DFT results

DFT-PBEsol gives Li2NbSe2 (P-4m2, #115) (+1.6% (001) biaxial strain) a volume of 20.4 Å³/atom.
MACE-MPA-0 (machine-learned potential) gives RuCoVSi6 (I4mm) (remark: without LO-TO splitting) a highest-frequency Γ mode without LO–TO splitting of 390 cm-1.
DFT-PBE predicts that Ti3Ta3Al2C4 (P-3m1, #164) (+1.2% (0001) biaxial strain) has an a of 3.134 Å, a unit cell dimension c of 18.80 Å, a mass density of 8.190 g/cm3, an average nearest-neighbor distance ⟨d_NN⟩ of 2.280 Å, a shortest Ta nearest-neighbour distance of 2.186 Å and a distance from Ta to its farthest first-shell neighbor of 2.239 Å.
optB88-vdW gives PdPbBi (I4mm, #107) a total density of states (TDOS) at E_F of 0.433 states/eV per atom and an avg. Fermi velocity v_F of 8.396 10⁵ m/s.
TPSS predicts that MgCd5S6 (P3m1) has a theoretical E_gap of 1.61 eV.
DFT-PBE gives ordered Ta0.75Nb0.25C (Cmmm, #65) (-2% [010] uniaxial strain) a distance from C to its farthest first-shell neighbor of 2.259 Å and a mean transverse strain ε_trans of 0.282 %.
DFT (r2SCAN) predicts that Cu2Cd2N (P4/mmm, #123) (at a pressure of 6 GPa) has a DOS near E_F (about ±0.2 eV) of 0.341 states/eV per atom.
DFT (LDA) gives TaW2ReSe8 (Pmm2, #25) (remark: doubtful) a highest spin moment of any atom of 0.002 μ_B.
DFT (r2SCAN) predicts that Ru5Pt3 (P-6m2, #187) (biaxially strained by +2.4% in the (0001) plane, cell otherwise fixed) has a DOS near E_F (about ±0.2 eV) of 1.160 states/eV per atom, an elastic strain energy of 33.81 meV/atom and an avg. in-plane stress (+ = tension) of 14.89 GPa.
Experiment gives SrSi2 (I41/amd) a formation enthalpy of -120.9 kJ/mol (298 K, Knudsen effusion mass spectrometry and weight loss). DFT (LDA) gives SrSi2 (strontium disilicide) (Pnma, #62) (remark: doubtful: it includes the strain energy of another functional's geometry) a ΔH_f of -0.37 eV per atom.
TPSS gives La2FeAlO6 (P4/mmm, #123) (remark: doubtful) a highest spin moment of any atom of 2.156 μ_B.
MACE-MPA-0 (machine-learned potential) predicts that CuZn7O8 (Amm2, #38) has a volume of 12.4 Å³/atom.
MS2 predicts that V2Ti2CN (Pm, #6) has a DOS near E_F (about ±0.2 eV) of 0.535 states/eV per atom.
DFT-PBEsol gives Au4Li (R-3m, #166) (-0.5% (0001) biaxial strain) a DOS near E_F (about ±0.2 eV) of 0.281 states/eV per atom.
DFT (r2SCAN) gives IrRhPt6 (P-6m2) (-3.6% biaxial strain in the (0001) plane) a strain perpendicular to the (0001) plane of 3.490 %.
SevenNet-0 (machine-learned potential) gives ordered In0.5Al1.5O3 (Cm, #8) (remark: without LO-TO splitting) a highest-frequency Γ mode without LO–TO splitting of 775 cm-1.
DFT (LDA) gives ZrMoGeSi3 (Amm2, #38) (-1.5% [100] uniaxial strain) a DOS near E_F (about ±0.2 eV) of 0.398 states/eV per atom.
DFT-PBE gives Sr2OI2 (Cmmm, #65) a mass density of 4.649 g/cm3, an average nearest-neighbor distance ⟨d_NN⟩ of 2.913 Å, an a of 6.166 Å, a unit-cell edge length b of 13.80 Å, a unit cell dimension c of 3.737 Å and a mean Sr-site bond distance (CN = 2) of 2.492 Å.
PBE+U predicts that Na6CoO4 (P42/nmc) has a volume of 14.0 Å³/atom.
DFT-PBE gives ordered Ge0.625Si0.375 (P3m1, #156) (+0.5% (0001) biaxial strain) a strain perpendicular to the (0001) plane of -0.145 %.
GFN1-xTB (tight binding) gives In2GaAlP4 (R3m) a volume of 23.9 Å³/atom.
DFT (r2SCAN) predicts that PtSb2 (platinum diantimonide) (P31m, #157) (in the PtBi2 lattice) has a DOS near E_F (about ±0.4 eV) of 0.410 states/eV per atom.
DFT-PBEsol gives GaAlP2 (P3m1) a volume of 20.3 Å³/atom.
DFT (LDA) predicts that ordered Zr0.5Hf0.5N (Pmmn, #59) has a volume of 11.4 Å³/atom.